According to revPBE, FeSi (F-43m) has a net moment of 0.49 μB/atom. Measurements on FeSi (phase not stated) find a saturation moment per atom of 0.1 μB (5 K, disordered alloy, per Fe atom, magnetisation measurements).

According to r²SCAN, Tl4V2O7 (P-3m1) has a net moment of 0.00 μB/atom.

According to GGA-PBEsol, Fe2Pt3PdNi2 (Pmm2) (-2.4% strain applied along the [001] axis) has a net moment of 1.13 μB/atom.

At the LDA level, VSnS2Se2 (P3m1) (+1.5% biaxial strain in the (0001) plane) shows a net moment of 0.17 μB/atom.

At the LAK level, Sm2ZnVO6 (P4/mmm) shows a net moment of 1.10 μB/atom.

According to LDA, FeRhNi2 (Pmm2) has a net moment of 1.13 μB/atom.

At the RPBE level, FeCoPt (Imm2) shows a net moment of 1.61 μB/atom.

According to PBE+U, Ba2Sr2Mn3O10 (I4/mmm) has a net moment of 0.61 μB/atom.

According to PBE+U, Gd4CoAl (F-43m) has a net moment of 4.93 μB/atom.

According to HSE06, cubic perovskite BaRuO3 (Pm-3m) (remark: doubtful) has a net moment of 0.40 μB/atom. In the lab, BaRuO3 (Pm-3m) shows a saturation moment per atom of 0.16 μB (3C cubic perovskite).

At the WC level, Re2Se3Te (P3m1) shows a net moment of 0.00 μB/atom.

At the r²SCAN level, Mg14VGa (Amm2) shows a net moment of 0.22 μB/atom.

According to r²SCAN, VWS2Se2 (P-6m2) (cell parameters taken from TaWS2Se2) has a net moment of 0.17 μB/atom.

According to PBEsol+U, Mn2CO (P-6m2) has a net moment of 2.00 μB/atom.

At the GGA-PBEsol level, CoAgCu4 (Pm) shows a net moment of 0.22 μB/atom.

At the GGA-PBEsol level, L11 CoPt (R-3m) shows a net moment of 1.06 μB/atom. As measured, CoPt (L1_0, P4/mmm) has a saturation moment per atom of 0.95 μB (sample only partially ordered, neutron diffraction).

At the r²SCAN level, RbTlCrF6 (Imma) shows a net moment of 0.31 μB/atom.

At the GGA-PBEsol level, CrFeHgZn (P4mm) (at 4 GPa) (remark: not the ground state) shows a net moment of 1.35 μB/atom.

According to LDA, Fe4PbSi3 (R3) has a net moment of 0.46 μB/atom.

At the SCAN level, Fe2Co3Pt (Cmmm) shows a net moment of 1.96 μB/atom.

According to revPBE, CsCl-type PdMn (remark: not the ground state) has a net moment of 2.24 μB/atom.

At the SCAN level, CrI2 (P21) (+4.5% biaxial strain in the (010) plane) shows a net moment of 0.00 μB/atom.

At the GGA-PBEsol level, V2NbMoO8 (Cmmm) (+1.6% strain along [001], no Poisson relaxation) shows a net moment of 0.31 μB/atom.

At the GGA-PBEsol level, MnPt5Ni6 (P4/mmm) (-2% isotropic strain within the (001) plane) shows a net moment of 0.68 μB/atom.

At the GGA-PBEsol level, Ni7Pd (Fm-3m) shows a net moment of 0.60 μB/atom.

At the LDA level, K2Mn2O3 (P21/c) shows a net moment of 1.43 μB/atom.

At the GGA-PBE level, ilmenite TiFeO3 (R-3) (+1.2% biaxial strain in the (0001) plane) shows a net moment of 0.80 μB/atom.

According to GGA-PBE, Hf2TiVN4 (P2/m) has a net moment of 0.00 μB/atom.

At the GGA-PBE level, Co2GeSi (P4/mmm) shows a net moment of 0.25 μB/atom.

At the r²SCAN level, VAsO5 (P21/c) shows a net moment of 0.00 μB/atom.

At the GGA-PBE level, MoCoZn2 (P4/mmm) shows a net moment of 0.43 μB/atom.

According to GGA-PBEsol, Mn3Pt (P-4m2) has a net moment of 0.00 μB/atom.